First-principles data

Within DFT-r2SCAN, NbWMo4 (space group #65) is found to have a mean atomic volume of 16.0 Å^3/atom.
Within MEAM (force field), Mg2Y3 (space group #123) (at 4.5 gigapascals) is found to have a mean atomic volume of 25.6 Å^3/atom.
Within DFT-r2SCAN, K5AgO2Se (space group P4/mmm) is found to have a mean atomic volume of 28.3 Å^3/atom.
Within DFT-PBEsol, iron monosilicide (FeSi) (space group #194) (starting from the NiAs-type structure) is found to have a mean atomic volume of 11.0 Å^3/atom.
Within DFT-r2SCAN, MgVBr6 (space group #148) (+3% (0001) biaxial strain) is found to have a mean atomic volume of 27.5 Å^3/atom.
Within DFT-r2SCAN, CoIrCuZn (space group #216) is found to have a mean atomic volume of 12.8 Å^3/atom.
CsCl-type cobalt monosilicide (space group #221) (uniaxial strain ∥ [111]: -0.5%) was studied in PET-OMat-S (machine-learned potential), where its mean atomic volume equals 10.8 Å^3/atom.
C28H10F8Se4 (space group #14) was studied in r²SCAN+D3(BJ), where its mean atomic volume equals 11.7 Å^3/atom.
Within SevenNet-0 (machine-learned potential), TiPdAu6 (space group #12) (uniaxial strain ∥ [100]: -1%) is found to have a mean atomic volume of 17.3 Å^3/atom.
LaIn2BiSe4 (space group #10) (+1.2% (010) biaxial strain) was studied in DFT-r2SCAN, where its mean atomic volume equals 31.1 Å^3/atom.
Within DFT-PBEsol, Sc3Ag3ReSe8 (space group #166) is found to have a mean atomic volume of 21.9 Å^3/atom.
GeSi5 (space group #21) was studied in GFN1-xTB (tight binding), where its mean atomic volume equals 22.4 Å^3/atom.
ordered CdS0.5Te0.5 (space group #160) (25% unlike-species pairs, R3m ordering) was studied in BEEF-vdW, where its mean atomic volume equals 31.7 Å^3/atom.
Sn5Se3Te2 (space group C2/m) (at 1.5 GPa) was studied in DFT-PBEsol, where its mean atomic volume equals 27.4 Å^3/atom.
V2MoTe6 (space group C2/m) (-0.75% uniaxial strain along [100]) was studied in r²SCAN+D3(BJ), where its mean atomic volume equals 25.0 Å^3/atom.
Within r²SCAN+D3(BJ), C5H5Cl3Ti (space group #11) (at 1.5 gigapascals) is found to have a mean atomic volume of 12.7 Å^3/atom. When C5H5Cl3Ti (P21/m) at ambient pressure is measured, the volume is 14.71 Å³/atom (296 K, diffraction).
Within DFT-PBEsol, AuCu2GaS4 (space group Fmm2) is found to have a mean atomic volume of 18.7 Å^3/atom.
Within DFT-PBEsol, InMgSb (space group R3m) (-3.6% biaxial strain in the (0001) plane) is found to have a mean atomic volume of 26.2 Å^3/atom.
ZrNbGaC (space group #164) (0% unlike-species pairs, P3m1 ordering) was studied in PET-OMat-S (machine-learned potential), where its mean atomic volume equals 15.8 Å^3/atom.
Mg5La (space group #123) was studied in DFT-r2SCAN, where its mean atomic volume equals 25.2 Å^3/atom.
CuAlSiTe4 (space group I-4) (-3% biaxial strain in the (001) plane) was studied in DFT-r2SCAN, where its mean atomic volume equals 28.9 Å^3/atom.
iron selenide (FeSe) (space group #194) was studied in TM (remark: not the ground state), where its mean atomic volume equals 15.7 Å^3/atom. When it is measured, the volume is 17.06 Å³/atom (diffraction).
Within DFT-PBEsol, Ag3Cu2NiIn2 (space group R3m) (at 20 GPa) is found to have a mean atomic volume of 13.8 Å^3/atom.
MgZn3SeTe3 (space group #156) was studied in DFT-PBEsol, where its mean atomic volume equals 27.8 Å^3/atom.
Within DFT-r2SCAN, FeCoRuGe (space group #156) (33% unlike-species pairs, P3m1 ordering) is found to have a mean atomic volume of 12.5 Å^3/atom.
hexagonal Ge2Bi2Te5 (space group #164) (-2.4% (0001) biaxial strain) was studied in rev-vdW-DF2, where its mean atomic volume equals 30.5 Å^3/atom.
Within DFT-r2SCAN, Rb2AuRhF6 (space group Fm-3m) is found to have a mean atomic volume of 16.7 Å^3/atom.
Hf9Ta2NbO3 (space group #164) (uniaxial strain ∥ [0001]: -0.75%) was studied in DFT-PBEsol, where its mean atomic volume equals 16.9 Å^3/atom.
KTlBiH (space group #156) was studied in DFT (LDA), where its mean atomic volume equals 27.1 Å^3/atom.
LiHf2Cl6 (space group #162) (at 2 gigapascals) was studied in BLYP, where its mean atomic volume equals 21.9 Å^3/atom.
C14H10N4O4 (space group #2) (at 0.5 gigapascals) was studied in r²SCAN+D3(BJ)-ATM, where its mean atomic volume equals 9.8 Å^3/atom. Experiment gives C14H10N4O4 (P-1) at ambient pressure a volume of 10.53 Å³/atom (298 K, diffraction).
Within DFT-HSE06, Ag2YGaGeO6 (space group #5) is found to have a mean atomic volume of 14.2 Å^3/atom.